GeNb3Ni3Si2Sn in Pm by rev-vdW-DF2 -> volume 15.7 Å3/atom
AlCuNb2 in Pmmm, ε_biax = +1% in the (001) plane by PET-OMat-S (machine-learned potential) -> volume 16.2 Å3/atom
AlGa2P3 in Imm2 by PBE -> volume 20.9 Å3/atom
Ag6Co5Cu in P3m1, ε_biax = -1.2% in the (10-10) plane by MACE-MPA-0 (machine-learned potential) -> volume 14.6 Å3/atom
Pb2TiSnO6 in P4/mmm, P4/mmm order with 33% unlike pairs by PBE -> volume 13.3 Å3/atom
rhombohedral BaTiO3 in R3m by rigid-ion Morse (force field) (remark: doubtful) -> volume 12.8 Å3/atom; vs observed: volume = 12.85 Å³/atom (diffraction)
F4Pb in I4/mmm, external pressure of 2 GPa by PET-OMat-S+D3(BJ) (machine-learned potential) -> volume 14.3 Å3/atom; vs observed: F4Pb (I4/mmm) at ambient pressure: volume = 14.48 Å³/atom (diffraction)
GePd2Si in P21 by PBEsol -> volume 14.9 Å3/atom